Formula & Space group & Case & Theory & Remark & Result & measured \\
\hline
α-cristobalite-like CO$_2$(100) surface & P4$_1$2$_1$2 & 8.1 Å film & SCAN & - & electron affinity (EA) 3.40 eV & - \\
Cs2MnH5F & I4mm & - & revPBE & doubtful: it includes the strain energy of another functional's geometry & mixing enthalpy with respect to Fm$\bar{3}$m Cs$_2$MnF$_6$ and Fm$\bar{3}$m Cs$_2$MnH$_6$ -19.10 meV atom⁻¹ & - \\
Na2TaNbO6 & R3 & - & MACE-MPA-0 (machine-learned potential) & - & modulus of rigidity (Hill average) 57.70 GPa; Young's modulus (Voigt–Reuss–Hill average) 147.5 GPa; highest Γ-point phonon frequency of the simulation cell 906.1 1/cm; mixing enthalpy with respect to R3c NaNbO$_3$ and R3c NaTaO$_3$ 0.379 meV atom⁻¹; Poisson's ratio (Voigt–Reuss–Hill average) 0.278; longitudinal sound velocity v$_l$ (polycrystalline) 5.807 km/s & - \\
vacancy-ordered double perovskite Rb2TeCl6 & Fm-3m & - & HSE06@PBE & - & theoretical smallest direct gap 3.588 eV & - \\
Sb2SeTe2 & R3m & sheet, 3 layers & PBE+D3(BJ) & doubtful & electron affinity (EA) 5.11 eV & - \\
Zr$_2$CN & R$\bar{3}$m & - & MACE-MPA-0 (machine-learned potential) & - & ΔH$_f$ -1.37 eV/atom & - \\
ordered Si$_{0.5}$Sn$_{0.5}$ & P3m1 & gallium at the silicon position (Ga$_{Si}$) (next to 1 Si and 3 Sn), 1 in 12 & WC & doubtful: it includes the strain energy of another functional's geometry & energy of substitution -0.12 eV & - \\
Sc2Ta2GaAs & F222 & (110) surface, 4.5 Å film & r²SCAN & - & N(E) within ~0.2 eV of E$_F$ 0.732 states/eV per atom & - \\
PdTeSe & P3m1 & - & GGA-PBEsol & - & N(E) within ~0.4 eV of E$_F$ 0.425 states/eV per atom & - \\
Al3As2Sb & I-4m2 & - & PET-OMat-S (machine-learned potential) & - & mean atomic volume 25.7 A^3/atom & - \\
HfMoFe$_4$ & P6$_3$mc & - & PET-OMat-S (machine-learned potential) & - & mean atomic volume 13.0 A^3/atom & - \\
Hf$_4$AgZnAlGa$_5$ & P$\bar{1}$ & - & GGA-PBE & - & theoretical E$_{gap}$ 0.00 eV & - \\
LaNi$_2$P$_2$ & I4/mmm & neutral missing phosphorus atom (V$_{P}$), 25-atom cell & GGA-PBEsol & - & N(E) within ~0.4 eV of E$_F$ 0.533 states/eV per atom & - \\
HfTi$_3$Si$_3$Ge & Pm & zirconium at the titanium position (Zr$_{Ti}$) (site 3 of 3), 1 in 12 & GGA-PBE & - & energy of substitution -0.29 eV & - \\
Li$_2$MgZrO$_4$(100) surface & I$\bar{4}$m2 & 8.4 Å film & r2SCAN+D3(BJ)-ATM & - & electron affinity (EA) 1.17 eV & - \\
zinc-blende GdO(110) surface & - & 7.6 Å film & GGA-PBE & not the ground state & ionisation energy 2.89 eV & - \\
ZrNi$_4$Zn & F$\bar{4}$3m & neutral antisite zinc on the nickel sublattice (Zn$_{Ni}$), 24-atom cell, from the pure elements & GGA-PBEsol & - & energy of formation 0.38 eV & - \\
HgMg2SeTe2 & Imm2 & (100) surface, 9.0 Å film & PET-MAD-S 1.6+D3(BJ) (machine-learned potential) & - & γ$_{surf}$ 0.42 J/m^2 & - \\
MgSiN$_2$ & - & (110) slab, about 10 Å thick (on the ordered crystal's own axes) & HSE06@PBE & - & theoretical E$_{gap}$ 3.95 eV & - \\
Li$_2$Mg & Cmcm & lead at the magnesium position (Pb$_{Mg}$), 1 in 12 & PBE+D3(BJ) & - & N(E) within ~0.4 eV of E$_F$ 0.448 states/eV per atom & - \\
low cristobalite (SiO$_2$) & - & (100) face, 5.0 Å film & GGA-PBEsol & - & electron affinity (EA) 2.83 eV & SiO2 (amorphous): electron affinity 0.9 eV (298 K) \\
ZnCu$_2$O$_3$ & Pmmn & - & optB88-vdW & - & N(E) within ~0.4 eV of E$_F$ 0.361 states/eV per atom & - \\
AgCuS & Cmcm & - & PET-OMAD-S+D3(BJ) (machine-learned potential) & doubtful: it relaxed to a cell whose proportions differ from the given one's by over 8% & mean atomic volume 16.1 A^3/atom & volume 18.00 Å³/atom (diffraction) \\
LaYSc$_2$O$_6$(010) surface & Cm & 3.5 Å film & GGA-PBEsol & - & electron affinity (EA) 2.32 eV & - \\
Li2TaNbO6 & R3 & neutral Li vacancy (site 2 of 2), 40-atom cell & GGA-PBEsol & - & total spin magnetic moment of the cell 1 μ_B; largest local spin magnetic moment μ$_{spin}$ 0.082 μ_B & - \\
AlBN$_2$ & Cm & - & GGA-PBEsol & - & ΔH$_f$ -1.10 eV/atom & - \\
ordered GeS$_{0.2}$Te$_{0.8}$ & Cm & - & GLLB-SC & - & m$_h$* (harmonic average over directions) 0.249 mₑ & - \\
MnP-type CrAs(100) surface & - & 8.4 Å film & r²SCAN & doubtful: the cells may differ in a second way, such as a distortion that only some of them made, so their differences needn't come from the stated change & work function 5.41 eV & - \\
ordered Zn$_{0.25}$Cd$_{0.75}$S & P$\bar{4}$3m & neutral missing sulfur atom (V$_{S}$), 32-atom cell & GGA-PBEsol & - & theoretical maximum bandgap in the neighbourhood of the Fermi energy 1.871 eV; theoretical occupied-unoccupied gap 1.871 eV & - \\
ordered GaAs$_{0.75}$Sb$_{0.25}$(010) surface & Cm & 10.2 Å film & GGA-PBEsol & - & mean nearest-neighbor separation 2.469 Å; slab thickness between the outermost nuclei 9.050 Å; min. internuclear distance 2.409 Å & - \\
SiPBr & Ima2 & sulfur at the bromine position (S$_{Br}$), 1 in 10 & PBE+D4 & doubtful: it includes the strain energy of another functional's geometry & energy of substitution 0.35 eV & - \\
CoWP(001) surface & Pnma & 13.5 Å film & GGA-PBE & - & N(E) within ~0.2 eV of E$_F$ 0.676 states/eV per atom & - \\